Calculated properties

crystal, symmetry, system, theory, remark, result, lab value
CuCo₃Mg₂O₆, "Pm, #6", -, r2SCAN meta-GGA, not the ground state; doubtful, electronic density of states near the Fermi level (within about 0.4 eV) 0.391 states/eV per atom, -
PtCo₄Ir, "P3̄m1, #164", "(101̄0) face, 4.5 Å thick layer", PET-OMat-S (machine-learned potential), -, γ_surf 2.21 J m-2, -
SnTa₂, "I4/mmm, #139", "(101) face, 9.8 Å thick layer", PET-OMAD-S (machine-learned potential), -, γ_surf 2.31 J m-2, -
Y2PtCu4Ga3, P-4m2, "neutral Ga-on-Y antisite, 30-atom cell", r2SCAN meta-GGA, -, average outward movement of the atoms coordinating the defect site 0.016 Å; maximum host-atom displacement 0.269 Å, -
chalcopyrite ZnSiP₂, "I4̄2d, #122", -, HSE06 hybrid DFT, -, cell parameter a 5.397 Å; c lattice constant 10.46 Å, "a = 5.4, c = 10.44 Å"
2H-NbSe2, P63/mmc, "Bi substituting for Se, 1 in 36", HSE06+D3(BJ), "doubtful: the cells may differ in a second way, such as a distortion that only some of them made, so their differences needn't come from the stated change", electronic density of states near the Fermi level (within about 0.4 eV) 0.448 states/eV per atom, -
CrW₃B₄, "Imm2, #44", -, v2-sregTM, -, electronic density of states near the Fermi level (within about 0.2 eV) 0.422 states/eV per atom, -
MoTaC₂, "P4/mmm, #123", -, r2SCAN meta-GGA, doubtful, ΔE_mix vs. Fm3̄m TaC and Fm3̄m MoC -1.662 meV/atom, -
PdPt₂Fe₃, "P4/mmm, #123", "(110) face, 7.6 Å thick layer", MS-PBEl, doubtful: it includes the strain energy of another functional's geometry, γ_surf 2.21 J m-2, -
NiPt₃Co₃, "R3m, #160", "(112̄0) face, 6.6 Å thick layer", MACE-MPA-0 (machine-learned potential), -, γ_surf 2.09 J m-2, -
MgTiAu4, Cmmm, "(010) surface, 12.9 Å film", DFT (PBEsol), -, electronic density of states near the Fermi level (within about 0.2 eV) 0.697 states/eV per atom, -
ordered Mg₀.₂₅Hg₀.₁₂₅Zn₀.₆₂₅S, "P3m1, #156", "neutral S vacancy defect (site 8 of 8), supercell size: 64 atoms", r2SCAN+D4, -, computed widest gap in the density of states around E_F 1.533 eV; computed gap between the highest occupied and lowest unoccupied levels 1.533 eV, -
InMg₆Ba₂, "C2/m, #12", -, PET-OMat-S (machine-learned potential), -, lowest optical phonon frequency at Γ (imaginary shown as negative) 47.75 cm^-1, -
Mo₃B₂, "P4/mbm, #127", -, DFT (PBEsol), -, cell parameter a 5.986 Å; c lattice constant 3.123 Å, "a = 6, c = 3.15 Å (U3Si2 type)"
Ti2C, R-3m, -, optPBE-vdW, -, electronic density of states near the Fermi level (within about 0.4 eV) 0.682 states/eV per atom, -
Al5PAs2Sb2, R3m, "neutral Sb-on-As antisite (site 1 of 2), 70-atom cell", r2SCAN0, -, computed widest gap in the density of states around E_F 2.275 eV; computed gap between the highest occupied and lowest unoccupied levels 2.275 eV, -
ordered Cd₀.₂Zn₀.₈Se₀.₄Te₀.₆, "R3m, #160", "(112̄0) face, 8.4 Å thick layer", TM, -, computed min. direct gap 1.821 eV, -
SnHf₃Te₄, "I4mm, #107", -, r2SCAN meta-GGA, doubtful: it includes the strain energy of another functional's geometry, formation energy -0.52 eV per atom, -
Pd₂Si, "Fm3̄m, #225", "As on the Si site, substitution level 1/8", PET-OMat-S (machine-learned potential), -, ΔE_sub 1.15 eV, -
CuAg₅Au₆, "Immm, #71", "(001) face, 18.2 Å thick layer", SG4, -, electronic density of states near the Fermi level (within about 0.2 eV) 0.317 states/eV per atom, -
BiYO₄, "P2/c, #13", "(001) face, 10.9 Å thick layer", HISS, -, computed band gap 3.27 eV, -
RuPtZnAl, F-43m, "(110) surface, 4.2 Å film", r2SCAN meta-GGA, -, average nearest-neighbor distance 2.562 Å; slab thickness d between the centres of the outermost atoms 2.562 Å; min. internuclear distance 2.530 Å, -
MnLi₃O₄, "Pmn2₁, #31", -, r2SCAN meta-GGA, -, formation energy -2.08 eV per atom, -
HfNbCSn, "P6₃mc, #186", "(101̄0) face, 8.4 Å thick layer", mBEEF, -, electronic density of states near the Fermi level (within about 0.2 eV) 0.693 states/eV per atom, -
SiAsS, -, "neutral Si vacancy defect in a sheet, supercell size: 36 atoms", HSE06 hybrid DFT, -, vertical distance between the top and bottom atoms 3.025 Å; average outward movement of the atoms coordinating the defect site -0.190 Å; maximum host-atom displacement 0.690 Å, -
ScYN₂, "C2, #5", -, rev-vdW-DF2, -, computed gap between the highest occupied and lowest unoccupied levels 0.080 eV, -
SnTi₂Ba₃O₉, "Cmm2, #35", "neutral O vacancy defect (next to 2 Ti), supercell size: 30 atoms", r2SCAN meta-GGA, -, average outward movement of the atoms coordinating the defect site 0.155 Å; maximum host-atom displacement 0.175 Å, -
CuIr₃La₄, "Pmm2, #25", "neutral Ir vacancy defect (site 1 of 3), 32-atom cell, μ_i = μ_i(pure element)", r2SCAN+D3(BJ)-ATM, doubtful: it includes the strain energy of another functional's geometry, E_form 1.07 eV, -
Nb2Co3Sn, P63/mmc, "(10-10) surface, 4.3 Å film", r2SCAN+rVV10, -, net magnetic moment μ 0.87 Bohr magnetons per atom, -
Mo₂TaS₆, -, "neutral Mo vacancy defect (site 1 of 2) in a sheet, supercell size: 27 atoms", DFT-LDA, -, electronic density of states near the Fermi level (within about 0.4 eV) 0.499 states/eV per atom, -
SnTa₂HfSe₈, "P2/m, #10", -, r2SCAN+D3(BJ), -, cell parameter a 8.921 Å; b lattice parameter 3.648 Å; c lattice constant 9.109 Å, -
CaC₆, "R3̄m, #166", "La on the Ca site, substitution level 1/8", MS-B86bl, -, electronic density of states near the Fermi level (within about 0.4 eV) 0.200 states/eV per atom, -